Simulation summary

When the (110) surface of Fe2CoAu (Pmmm) (6.4 Å film) is calculated with PBEsol, the total magnetic moment per atom is 1.80 μB per atom.
We ran HSE06 on a two-dimensional crystal of rhombohedral GeCrTe<sub>3</sub> (R-3, rhombohedral) (1L) and found that its total magnetic moment per atom is 0.60 μB per atom.
We ran r2SCAN on triclinic tungsten chromium nitride (W<sub>2</sub>CrN<sub>3</sub>) (P1, triclinic) and found that its total magnetic moment per atom is 0.42 μB per atom.
When the (110) surface of MnCoPtNi (Pmm2) (8.5 Å film) is calculated with PBEsol, the total magnetic moment per atom is 1.58 μB per atom.
When a sheet of BiCrS2Br2 (Pmm2) (1 layer) is calculated with LDA, the total magnetic moment per atom is 0.50 μB per atom.
When the (100) surface of Fe2AlB2 (Cmmm) (7.2 Å film) is calculated with PBEsol, the total magnetic moment per atom is 0.36 μB per atom.
We ran rev-vdW-DF2 on a two-dimensional crystal of 2H-vanadium(IV) sulfide (N = 4 layers) and found that its total magnetic moment per atom is 0.26 μB per atom.
We ran LDA on a (110) slab of copper (thickness of about 10 Å, with substitution of the outermost Cu by Fe) and found that its total magnetic moment per atom is 0.76 μB per atom.
When tetragonal intermetallic Fe<sub>2</sub>CoNi (P4/mmm, tetragonal) is calculated with PBE, the total magnetic moment per atom is 1.97 μB per atom.
When L12 CuNi<sub>3</sub> is calculated with PBE (remark: doubtful), the total magnetic moment per atom is 0.37 μB per atom.
When a (101)-oriented surface of tetragonal gadolinium iron antimonide (GdFe<sub>2</sub>Sb<sub>2</sub>) (I4/mmm, tetragonal) (7.5 Å thick film) is calculated with PBE, the total magnetic moment per atom is 2.41 μB per atom.
When tetragonal intermetallic Nb<sub>2</sub>CrFe (P4/mmm, tetragonal) is calculated with PBE, the total magnetic moment per atom is 0.07 μB per atom.
When a (010)-oriented surface of monoclinic intermetallic CoFe (P2<sub>1</sub>/m, monoclinic) (6.0 Å thick film) is calculated with PBE, the total magnetic moment per atom is 2.31 μB per atom.
We ran rVV10 on a two-dimensional crystal of rhombohedral MnFeP<sub>2</sub>Te<sub>6</sub> (R3, rhombohedral) (1L) and found that its total magnetic moment per atom is 0.26 μB per atom.
We ran r2SCAN on the (010) surface of CoNiB (Ima2) (9.8 Å film) and found that its total magnetic moment per atom is 0.51 μB per atom.
When a (110)-oriented surface of orthorhombic cobalt nickel boride (CoNi<sub>3</sub>B<sub>2</sub>) (Fmm2, orthorhombic) (7.3 Å thick film) is calculated with PBE, the total magnetic moment per atom is 0.17 μB per atom.
When monoclinic MnNiCl<sub>2</sub>Br<sub>2</sub> (C2/m, monoclinic) is calculated with LDA, the total magnetic moment per atom is 1.17 μB per atom.
When a (110)-oriented surface of cubic intermetallic MnFe (Pm-3m, cubic) (5.9 Å thick film) is calculated with r2SCAN, the total magnetic moment per atom is 2.42 μB per atom.
We ran LDA on a (11-20)-oriented surface of rhombohedral intermetallic IrCo (R-3m, rhombohedral) (5.2 Å thick film) (remark: doubtful) and found that its total magnetic moment per atom is 0.77 μB per atom.
We ran PBEsol on a sheet of Mn2NiPtCl8 (remark: not the ground state) and found that its total magnetic moment per atom is 0.98 μB per atom.
We ran r2SCAN on the (110) surface of CoPd2Ni (Pmm2) (8.5 Å film) and found that its total magnetic moment per atom is 0.88 μB per atom.
We ran PBE on fcc cobalt metal and found that its total magnetic moment per atom is 1.64 μB per atom. When Co (Fm-3m) is measured, the saturation moment per atom is 1.7 μB (fcc, bulk phase value).
We ran PBE on a (001)-oriented surface of ferrite (elemental iron) (5.7 Å thick film) and found that its total magnetic moment per atom is 2.73 μB per atom.
When a (10-11)-oriented surface of rhombohedral intermetallic RhCo (R-3m, rhombohedral) (4.5 Å thick film) is calculated with r2SCAN, the total magnetic moment per atom is 1.46 μB per atom.
When a (111)-oriented surface of L12 Fe<sub>3</sub>Pt (4.3 Å thick film) is calculated with PBE, the total magnetic moment per atom is 2.31 μB per atom.
When a two-dimensional crystal of rhombohedral manganese bismuth telluride (MnBi<sub>2</sub>Te<sub>4</sub>) (R-3m, rhombohedral) (N = 2 layers) is calculated with optB88-vdW, the total magnetic moment per atom is 0.71 μB per atom.
We ran RPBE+U on a (001)-oriented surface of monoclinic potassium manganese sulfide (KMnS<sub>2</sub>) (C2/c, monoclinic) (7.3 Å thick film) and found that its total magnetic moment per atom is 1.00 μB per atom.
We ran PBE on MnFeNi6 (Fm-3m) and found that its total magnetic moment per atom is 1.22 μB per atom.
We ran PBE on tetragonal intermetallic FeCoNi (I4mm, tetragonal) and found that its total magnetic moment per atom is 1.64 μB per atom. In experiments on Fe0.333Co0.333Ni0.333 (alloy, Fm-3m), the saturation moment per atom is 1.702 μB (5 K, SQUID magnetometry).
When a (010)-oriented surface of orthorhombic iron nickel boride (FeNiB<sub>2</sub>) (Amm2, orthorhombic) (7.3 Å thick film) is calculated with PBE, the total magnetic moment per atom is 0.35 μB per atom.
We ran PBE on double perovskite strontium nickel molybdate (I4/m, tetragonal) (remark: not the ground state) and found that its total magnetic moment per atom is 0.20 μB per atom.
When a (11-20)-oriented surface of trigonal chromium platinum telluride (CrPtTe<sub>2</sub>) (P-3m1, trigonal) (6.2 Å thick film) is calculated with LDA, the total magnetic moment per atom is 0.78 μB per atom.